[r2SCAN] Na3Rh4Si4 (I-43m): mass per unit volume = 5.02 g/cc, cohesive energy per atom = 4.57 eV atom⁻¹, DOS(EF) = 0.35 per eV per atom
[r2SCAN+U] NiGeO3 (R3c): mass per unit volume = 6.30 g/cc, signed distance to the hull of all other phases (positive above) = 85 meV per atom
[r2SCAN] orthorhombic MgSmSb (Cmcm, orthorhombic), nonmagnetic calculation (remark: 4f levels left out): computed band-gap energy = 0.0 eV
[HSE06] cubic ordered Na2Se0.75S0.25 (Pm-3m, cubic): computed min. direct gap = 3.10 eV
[DD-r2SCANH with spin-orbit coupling] tetragonal AlZn2CuSe4 (I-4, tetragonal): difference between the lowest direct and fundamental band gaps (E_dir − Eg) in DD-r2SCANH = 0.00 eV
[r2SCAN] hexagonal PbHgBa (P63mc, hexagonal): magnetic moment = 0.0 μB per atom
[r2SCAN] Mg3HgTl2 (P63/mmc): magnetic moment = 0.0 μB per atom
[PBE] tetragonal Fe3LiAs2 (P4mm, tetragonal): average volume per atom = 14 Å³ per atom
[r2SCAN] monoclinic AgLi4Cl5 (C2/m, monoclinic): heat of formation = -1.8 eV atom⁻¹
[HSE06] orthorhombic LuLiO2 (Pbca, orthorhombic): computed band-gap energy = 6.3 eV
[r2SCANh] AgBSeS (I212121): computed min. direct gap = 2.85 eV, mass per unit volume = 5.46 g/cc, signed distance to the hull of all other phases (positive above) = 64 meV per atom
[r2SCAN] Li2CaSiO4 (I-42m): clamped-ion permittivity ε∞ computed with the r2SCAN functional = 2.90
[HSE06] KMgP3O9 (R3): computed min. direct gap = 7.55 eV
[r2SCAN+rVV10] trigonal InLiCs2Cl6 (P-3m1, trigonal): average volume per atom = 28 Å³ per atom [experiment: InLiCs2Cl6 (R-3m): volume = 28.02 Å³/atom (diffraction)]
[r2SCAN+U] monoclinic MnNiMg2O4 (Cc, monoclinic): magnetic moment = 0.0 μB per atom
[PBE] tetragonal Pt3GdSi (P4mm, tetragonal): mass per unit volume = 14.06 g/cc, signed distance to the hull of all other phases (positive above) = -73 meV per atom, cohesive energy per atom = 6.04 eV atom⁻¹, DOS(EF) = 0.57 per eV per atom
[r2SCAN+U] monoclinic VKCsF7 (P21/m, monoclinic): average volume per atom = 18 Å³ per atom
[PBEsol] tetragonal Al3RhNi2 (P4/mmm, tetragonal): magnetic moment = 0.0 μB per atom
[r2SCAN] monoclinic CuK7F9 (C2/m, monoclinic): average volume per atom = 18 Å³ per atom
[PET-MAD, quasi-harmonic to first order (on a structure that the potential relaxed and DFT didn't)] cubic Tl3Lu (Pm-3m, cubic): MLIP-predicted CLTE at T = 300 K, averaged over the three axes = 19.9 ×10⁻⁶ K⁻¹, MLIP-predicted mode-averaged Gruneisen parameter at T = 300 K = 1.98, axial thermal expansivity along a at T = 300 K using a machine-learned force field = 19.9 ×10⁻⁶ K⁻¹, linear thermal expansivity parallel to b at T = 300 K (machine-learned force field) = 19.9 ×10⁻⁶ K⁻¹, thermal expansion coefficient along the c axis at 300 K from a machine-learned potential = 19.9 ×10⁻⁶ K⁻¹
[PBE] cubic Ni3Sb4O6F6 (I-43m, cubic): maximum magnetic moment on an individual atom = 1.54 μB, Js = 0.00 T, energy of the lowest non-ferromagnetic order relative to the ferromagnetic state = -147 meV per magnetic atom
[HSE06] beta-BaZrP2O8: computed band-gap energy = 5.7 eV
[r2SCAN+rVV10] CsTlTe3 (P21/c): O2 mass uptake (step 1) = 0.6 %
[PBEsol+DMFT at 600 K, paramagnetic] hexagonal Ni3Se2S (P63/mmc, hexagonal), double counting: following, kelvin: 600: charge gap of the paramagnetic DMFT solution = 0.0 eV, ratio of the DMFT effective mass to the band mass = 1.6, γ per formula unit (DMFT) = 11.7 mJ/(mol K²), largest long-lived local moment along one axis in paramagnetic DMFT = 0.2 μB, largest unscreened (instantaneous) local moment along one axis within DMFT = 1.08 μB
[r2SCAN+rVV10] tetragonal RhPa2Sb4 (P-4m2, tetragonal): heat of formation = -0.7 eV atom⁻¹
[HSE06] Pd2I5Br (Fdd2): computed band-gap energy = 0.4 eV
[HSE06] monoclinic HfO2 (P21/c, monoclinic): computed band-gap energy = 5.7 eV [experiment: band gap = 6.0 eV (monoclinic, approximate)]
[PBE] cubic GdBa2SbO6 (Fm-3m, cubic): maximum magnetic moment on an individual atom = 6.77 μB, Js = 0.00 T, energy of the lowest non-ferromagnetic order relative to the ferromagnetic state = -1 meV per magnetic atom
[r2SCAN] Sr2BiAlO6 (R-3): magnetic moment = 0.0 μB per atom
[r2SCAN+U] Li3Cr3SiO8 (P2/m): average volume per atom = 9 Å³ per atom
[r2SCAN] Zr2ZnSb3 (P-4m2): average volume per atom = 23 Å³ per atom
[r2SCAN] monoclinic CoO2H (P21/c, monoclinic), nonmagnetic calculation: average volume per atom = 7 Å³ per atom [experiment: CoO2H (P63/mmc): volume = 7.77 Å³/atom (diffraction)]